Calculated properties

MoO8TaV [Cm, monoclinic] by DFT (r2SCAN) -> mean atomic volume 13.4 Å3/atom
MgZnO2 [Pmc21], +1.6% uniaxial strain along [100], other dimensions held by PET-MAD-S 1.6 (machine-learned potential) -> strain-induced change in total energy 1.883 meV atom⁻¹, uniaxial stress σ (positive in tension) 3.166 GPa
Fe6MnNi [P4/mmm, tetragonal] by MACE-MPA-0 (machine-learned potential) -> formation energy 0.05 eV/atom
beta-disodium disulfide [P63/mmc, hexagonal], uniaxial [0001] strain of +1% by DFT (PBE) -> frequency of the lowest Γ-point optical mode (negative values denote imaginary frequencies) 63.43 cm-1
O6RuSnSr2 [C2/m, monoclinic] by WC -> magnetic moment per atom 0.20 Bohr magnetons per atom
ordered BaZr0.5Ti0.5O3 [P4/mmm, tetragonal], uniaxial [001] strain of +1.6% by DFT (PBE) -> mean strain normal to the load axis -0.371 %
CrN6Nb2Ta2W [P-6, hexagonal] by DFT (PBE) (remark: doubtful) -> formation energy -0.78 eV/atom
alpha-germanium(IV) nitride, +4.5% biaxial (0001) strain at constant perpendicular cell length by PET-MAD-S 1.6 (machine-learned potential) -> strain-induced change in total energy 60.95 meV atom⁻¹, mean in-plane stress σ_∥ (positive = tensile) 15.98 GPa
Ga2N3Sc [P3m1, trigonal] by hybrid DFT (HSE06) -> theoretical band gap 3.22 eV
MnNiSeTe [P3m1, trigonal] by PET-OMat-S (machine-learned potential) -> VRH shear modulus G 18.16 GPa, E_VRH 50.54 GPa, c11 101.6 GPa, c12 62.36 GPa, c13 65.19 GPa, c33 113.2 GPa
F7FeNa4 [F-43m, cubic] by PBE+U -> magnetic moment per atom 0.42 Bohr magnetons per atom
Ge2N2O [Cmc21] by DFT (PBEsol) (remark: doubtful) -> formation energy -0.62 eV/atom
Ge4HfNb [F222, orthorhombic], biaxially strained by -1.5% in the (001) plane by DFT (PBE) -> length of lattice vector a 5.084 Å, length of lattice vector b 8.700 Å, c 9.113 Å, ρ 9.260 g/cm^3, mean NN distance 2.696 Å, minimum first-shell distance around Ge 2.683 Å
ordered MnSe0.5Te0.5 [P-6m2, hexagonal] by DFT (PBE) (remark: doubtful) -> formation energy -0.29 eV/atom
Co2Mo2Ni [I4/mmm, tetragonal], biaxially strained by +2.25% in the (110) plane by DFT-LDA -> magnetic moment per atom 0.49 Bohr magnetons per atom
CuNi [P-6m2, hexagonal] by revPBE (remark: doubtful) -> mean density of states in a window of roughly ±0.2 eV centred on E_F 0.831 states/eV per atom
ordered Cd0.125Zn0.875O [Amm2, orthorhombic] by AM05 -> hole effective mass m_h* harmonically averaged over directions 0.355 m_e
1T-hafnium disulphide [P-3m1, trigonal] by PBE+D3(BJ) -> theoretical direct gap E_g,dir 1.798 eV
rock-salt MgS [Fm-3m], -2% biaxial strain in the (001) plane by DFT (PBEsol) -> theoretical direct gap E_g,dir 3.851 eV
AsCaCo2P [I4mm, tetragonal] by DFT (PBEsol) -> formation energy -0.80 eV/atom
berthierite (FeS4Sb2) [Pnma, orthorhombic], biaxially strained by -1.2% in the (001) plane by DFT (r2SCAN) -> mean atomic volume 20.1 Å3/atom [observed: unstrained FeS4Sb2 (Pnma): volume = 21.77 Å³/atom (diffraction)]
VSe2 (vanadium(IV) selenide) [P-3m1, trigonal], in the SnSe2 lattice by DFT-LDA -> magnetic moment per atom 0.38 Bohr magnetons per atom
α-wolfram by DFT (r2SCAN) -> mean atomic volume 15.7 Å3/atom [observed: volume = 15.85 Å³/atom (diffraction)]
CoFe6 [C2/m, monoclinic] by MEAM (force field) -> mean atomic volume 11.7 Å3/atom
α-lithium metaaluminate, biaxially strained by +2% in the (0001) plane by DFT (PBE) -> strain perpendicular to the (0001) plane -0.440 %
Fe7Co5Ni2 [Cmmm], +4.5% shear strain between [100] and [001] by DFT (PBE) -> mean NN distance 2.414 Å, minimum first-shell distance around Ni 2.415 Å, longest Ni–neighbour distance in the first coordination sphere 2.520 Å
As2In3Sb [Pm, monoclinic] by MACE-MPA-0+D3(BJ) (machine-learned potential) -> frequency of the lowest Γ-point optical mode (negative values denote imaginary frequencies) 30.32 cm-1
cubic perovskite lead titanium oxide, Pmmm initial structure by B3LYP -> theoretical band gap 3.07 eV
B-Ta2O5 [C2/c] by DFT (PBE) (remark: doubtful) -> mean NN distance 1.907 Å, length of lattice vector a 12.94 Å [observed: a = 12.785, b = 4.854, c = 5.528 Å (X-ray powder diffraction, on the paper's own axes)]
NiSi2 (nickel disilicide) [Fm-3m, cubic], at a pressure of 3 GPa by DFT (r2SCAN) -> frequency of the lowest Γ-point optical mode (negative values denote imaginary frequencies) 329.8 cm-1
Mg2STe6Zn5 [R3m, rhombohedral] by DFT (PBE) -> m_e* 0.16 m_e
In2O7SiSn [Cm, monoclinic] by DFT (PBEsol) (remark: doubtful) -> hole effective mass m_h* harmonically averaged over directions 2.027 m_e